First-principles data

chalcopyrite-type ZnSnP₂, -1.5% uniaxial deformation along [001] | PBE0@PBE | calculated smallest direct gap 2.303 eV [expt.: unstrained ZnSnP2 (I-42d): band gap 1.66 eV]
cubic perovskite PbSnO₃ | r²SCAN (remark: doubtful) | calculated smallest direct gap 3.300 eV [expt.: PbSnO3 (Fd-3m): band gap 2.8 eV (powder, UV-vis diffuse reflectance)]
hexagonal TaSe₂ [No. 194], +1.5% biaxial strain in (0001), no Poisson relaxation | LDA | mean density of states in a window of roughly ±0.2 eV centred on EF 0.842 states/eV per atom
tetragonal CrZrCN [No. 123] | GGA-PBE | net spin moment 0.54 μB/atom
cubic CoAuCuIn [No. 216], (110) plane strained biaxially by -3.6% | r²SCAN | net spin moment 0.37 μB/atom
trigonal Sn₂GeSe₃ [No. 164], (0001) plane strained biaxially by -1.5% | MACE-MPA-0 (machine-learned potential) | mean atomic volume 25.6 Å³/atom
hexagonal RbNaBeF₄ [No. 173] | SevenNet-0 (machine-learned potential) | arithmetic mean of the Voigt and Reuss shear moduli 9.99 GPa | modulus of elasticity (Hill average) 26.22 GPa | second-order elastic constant C11 33.37 GPa | second-order elastic constant C12 20.03 GPa | second-order elastic constant C13 14.23 GPa | second-order elastic constant C33 46.42 GPa
scheelite-type SrMoO₄, [001], [110] shear strain component = +4.5% | HSEsol | calculated smallest direct gap 5.136 eV
CdSnSSe [P4/mmm], at 4 GPa | GGA-PBE | a-axis lattice constant 4.034 Å | lattice parameter c 5.588 Å | density 6.248 g/cm³ | average distance from each atom to its closest neighbor 2.794 Å | shortest Sn–neighbor distance in the first coordination shell 2.794 Å | longest center-to-vertex distance in the Sn coordination polyhedron 2.853 Å
Ga3Al [P-6m2] | GGA-PBE | ΔHf 0.04 eV atom⁻¹
monoclinic PtCuAl₂ [No. 10] | GGA-PBEsol | a-axis lattice constant 4.418 Å | lattice parameter b 2.831 Å | lattice parameter c 4.810 Å | density 9.267 g/cm³ | average distance from each atom to its closest neighbor 2.604 Å | conventional unit cell angle β 111.4 deg
TaSe4 [P4/mcc] | GGA-PBE (remark: without LO-TO splitting) | maximum zone-center phonon frequency (no LO-TO splitting) 220 cm⁻¹